Calculations on rhombohedral Sr2NCl (R-3m, #166) with HSE06@PBE yield a theoretical widest gap near the Fermi level of 2.948 eV and a theoretical gap between filled and empty levels of 2.948 eV.

Calculations on cubic LiSc2Pt (Fm-3m, #225) with DFT-PBEsol yield a density of states within about 0.4 eV of the Fermi level of 0.663 states/eV per atom.

Calculations on orthorhombic LaAsTe (010) (Pnma, #62) (4.1 Å thick) with DFT-r2SCAN yield a mean distance to the nearest neighbour of 2.776 Å, a distance between the film's outermost nuclei of 3.368 Å and a shortest distance between two atoms of 2.298 Å.

Calculations on neutral v_Zr in C15 ZrZn2 (24-atom simulation cell) with DFT-r2SCAN yield a mean outward shift of the defect site's first shell of neighbours of -0.021 Å and a largest shift of a host atom of 0.227 Å.

With PBEsol+D3(BJ), we obtain for ZnPS3 (C2/m) a theoretical band gap of 1.9 eV. Experimentally, it has an optical gap of 3.4 eV.

Calculations on W3MoSe4Te4 (P3m1) with HSE06@PBE yield a theoretical widest gap near the Fermi level of 0.809 eV and a theoretical gap between filled and empty levels of 0.809 eV.

Calculations on the (11-20) surface of TiNi3Al2 (P-3m1) (4.1 Å film) with DFT-PBEsol yield a density of states within about 0.2 eV of the Fermi level of 0.711 states/eV per atom.

With DFT-PBEsol, we obtain for monoclinic Cd5S3Se2 (Cm, #8) a theoretical widest gap near the Fermi level of 0.552 eV and a theoretical gap between filled and empty levels of 0.552 eV.

Calculations on a neutral C vacancy in Na2CO3 (P-1) (36-atom cell) with DFT-PBE yield a theoretical widest gap near the Fermi level of 2.924 eV and a theoretical gap between filled and empty levels of 2.924 eV.

Calculations on TaW2N3 (P-6m2) with rev-vdW-DF2 yield a density of states within about 0.2 eV of the Fermi level of 0.431 states/eV per atom.

With DFT (LDA), we obtain for GaAs (110) (4.0 Å thick) a theoretical band gap of 1.6 eV. Experimentally, bulk GaAs (F-43m) has a band gap of 1.4 eV (300 K).

Calculations on neutral v_O (2-fold site) in tetragonal MgPb3O4 (P4mm, #99) (32-atom simulation cell) with rev-vdW-DF2 yield a mean outward shift of the defect site's first shell of neighbours of 0.070 Å and a largest shift of a host atom of 0.083 Å.

With DFT (LDA), we obtain for the (110) surface of AlN (F-43m) (6.2 Å film) an electron affinity of 3.6 eV. Measurements on AlN (wurtzite, P63mc) find an electron affinity of 1.9 eV (298 K).

With r2SCAN+D3(BJ)-ATM, we obtain for Ti3MoSi2C6 (C2) a volume of 12 Å³ per atom.

With DFT-r2SCAN, we obtain for orthorhombic K2MnS2 (Ibam, #72) (remark: not the ground state) a lattice constant a of 6.871 Å, a lattice constant b of 12.66 Å and a lattice constant c of 6.272 Å. In the lab, K2MnS2 (Ibam) shows a = 6.932, b = 12.636, c = 6.179 Å (diffraction, on the paper's own axes).

With DFT-PBEsol, we obtain for rhombohedral In5PAsSb3 (11-20) (R3m, #160) (8.9 Å thick) an ionization potential of 4.8 eV.